Simulation summary

DFT (LDA) predicts that a two-dimensional structure of S₃Sb₂ [R3̄m, rhombohedral] (1-layer-thick film) has a mean electron mass of 0.15 m_e.
DFT-r2SCAN predicts that a substitutional Ge impurity at the B site (Ge_B) (site 3 of 5) in AlB₅Sb₆ [P3m1, trigonal] (1 in every 20 substituted) (remark: doubtful) has a density of states within about 0.4 eV of the Fermi level of 0.126 states/eV per atom.
RPBE gives GePdPtSi (001) [P2₁/m, monoclinic] (slab thickness = 6.1 Å) (remark: doubtful: it includes the strain energy of another functional's geometry) a surface energy of 0.88 J/m2.
DFT-PBE predicts that cubic AsB has a volume of 14.0 Å³/atom. When it is measured, the volume is 13.63 Å³/atom (diffraction).
PET-OMAD-S (machine-learned potential) predicts that a neutral Ti antisite on the Hf site (Ti_Hf) in ordered Hf₀.₅Ti₀.₅N [P4/mmm, tetragonal] (relative to the pure elements, supercell of 32 atoms) has a defect formation energy of -0.04 eV.
DFT (LDA) predicts that AlGa₄N₃P₂ (112̄0) [R3m, rhombohedral] (slab thickness = 3.4 Å) has a computed band gap of 2.30 eV.
DFT (LDA) predicts that Ag (101̄1) [R3̄m, rhombohedral] (slab thickness = 4.9 Å) has a density of states within about 0.2 eV of the Fermi level of 0.307 states/eV per atom.
DFT-PBEsol predicts that a two-dimensional structure of GeSSe has a work function of 5.82 eV.